Simulation summary

* InAl2Sb3 in Imm2, (010) surface, 13.5 Å film: HSE06@PBE valence band maximum below the vacuum level 5.0 eV
* Li2ClF in No. 123, (110) surface plane, 16.5 Å slab: AM05 valence band maximum below the vacuum level 7.2 eV
* CsSrBr3 in No. 62, (100) surface plane, 4.2 Å slab: DFT-PBEsol valence band maximum below the vacuum level 6.1 eV
* InGaNAs in No. 156, (11-20) surface plane, 3.7 Å slab: revPBE valence band maximum below the vacuum level 4.9 eV
* ilmenite-type LiNbO3, (10-11) surface plane, 4.3 Å slab: DFT-PBE valence band maximum below the vacuum level 7.1 eV
* ordered BiSbSe1.5Te1.5 in No. 8, two-dimensional structure, 2L: HSE06@PBE (remark: doubtful) valence band maximum below the vacuum level 5.5 eV
* zinc-blende ZnSe in F-43m, (110) surface, 11.8 Å film: DFT-HSE06 valence band maximum below the vacuum level 6.2 eV [experiment: ionisation energy 6.82 eV ((110) face)]
* AgCl in No. 186, (10-10) surface plane, 10.9 Å slab: DFT-PBEsol valence band maximum below the vacuum level 6.4 eV [experiment: AgCl (Fm-3m): ionisation energy 7.55 eV (UPS)]